Simulation summary

- NbWTe4 (Cm): PBE+D3(BJ) cell volume per atom 24.7 Å³/atom
- rhombohedral elemental antimony: DFT-PBE cell volume per atom 31.9 Å³/atom; vs experiment: volume 30.21 Å³/atom (299 K, diffraction)
- RuCoCuAl$_3$ (Amm2): PET-OMat-S (machine-learned potential) cell volume per atom 12.8 Å³/atom
- In2Ga2AlP5 (Cm): GFN1-xTB (tight binding) cell volume per atom 23.4 Å³/atom
- In$_9$AlGa$_2$N$_{12}$ (P31m): PET-OMat-S (machine-learned potential) cell volume per atom 14.9 Å³/atom
- NiIr$_3$ (Pm$\bar{3}$m): MACE-MPA-0 (machine-learned potential) cell volume per atom 13.8 Å³/atom
- ordered Sn$_{0.25}$Ge$_{0.75}$ (Pmn2$_1$): CHGNet 0.3.0 (machine-learned potential) (remark: doubtful: it relaxed to a cell whose proportions differ from the given one's by over 8%) cell volume per atom 26.8 Å³/atom
- tungsten sulfide selenide (P$\bar{3}$m1): PET-OMat-S+D3(BJ) (machine-learned potential) cell volume per atom 18.8 Å³/atom
- ordered Na$_{0.5}$Li$_{0.5}$H (P4/mmm): PBEsol+D3(BJ) cell volume per atom 10.4 Å³/atom
- monoclinic tungsten diphosphide: DFT-PBEsol cell volume per atom 14.4 Å³/atom; vs experiment: volume 14.60 Å³/atom (diffraction)
- ordered GaAs$_{0.6}$Sb$_{0.4}$ (Cm): rev-vdW-DF2 cell volume per atom 26.2 Å³/atom
- CuInSeS (Cc): PET-OMat-S (machine-learned potential) cell volume per atom 23.5 Å³/atom